Formula & Space group & Case & Method & Remark & Result & experimental value \\
\hline
K4InI3Br2 & C2/m & - & r2SCAN+D4 & - & lowest optical phonon at the zone centre (negative if imaginary) 15.87 cm⁻¹; mean electronic relative permittivity 3.235; long-wavelength refractive index (mean over directions) 1.798 & - \\
cubic ScZrW4 & No. 216 & (111)-plane biaxial strain: -1.5% & r2SCAN+SOC & - & volume 18.1 Å³ per atom & - \\
tetragonal ordered HgCuAs0.75P0.25 & No. 107 & - & GGA-PBEsol & - & calculated band gap 0.00 eV & - \\
orthorhombic SrNiAuZn2 & No. 63 & - & MACE-MPA-0 (machine-learned potential) & - & volume 20.1 Å³ per atom & - \\
hexagonal SrZnAg & No. 187 & constrained to the SrAuAg lattice & DFT-LDA & doubtful & mean Fermi velocity 5.712 10⁵ m/s & - \\
rhombohedral ordered Mg0.2Hg0.6Zn0.2Te & No. 160 & +1.2% [11-20] uniaxial strain & r²SCAN & - & mean transverse strain -0.397 % & - \\
Sc3C & P63/mcm & - & SevenNet-0 (machine-learned potential) & - & elastic constant C44 17.79 GPa; Poisson's ratio (Hill average) 0.357; longitudinal speed of sound in a polycrystal 6.074 km/s; transverse speed of sound in a polycrystal 2.867 km/s; elastic Debye temperature 355.8 K & - \\
tetragonal AuInSb & No. 129 & - & MACE-MPA-0 (machine-learned potential) & - & bulk modulus 63 GPa & - \\
tetragonal TiCuSiP & No. 129 & constrained to the ZrCuSiP lattice & DFT-LDA & - & calculated band gap 0.00 eV & - \\
β-CoGa & - & - & GGA-PBEsol & - & volume 11.6 Å³ per atom & volume = 11.98 Å³/atom (diffraction) \\
orthorhombic LaLu3O6 & No. 31 & biaxially strained by +2% in the (100) plane, cell otherwise fixed & r2SCANh & - & calculated smallest direct gap 3.854 eV & - \\
hexagonal Ba2Rh & No. 186 & - & optB88-vdW & - & formation energy -0.25 eV per atom & - \\
NbIrSn & F-43m & - & AK13 & - & hole mass (harmonic mean over directions) 0.381 m_e & - \\
L12 CrPt3 & Pm-3m & +2.25% biaxial strain in the (110) plane, other dimensions held & HSE & without LO-TO splitting & highest zone-center phonon 202 cm⁻¹ & - \\
delafossite PtCoO2 & - & (10-10)-plane biaxial strain: -1.5% & r2SCAN+SOC & - & volume 10.0 Å³ per atom & - \\
rhombohedral ordered Lu2Si0.5Ge1.5O7 & No. 166 & - & r2SCAN+D3(BJ) & - & volume 10.4 Å³ per atom & - \\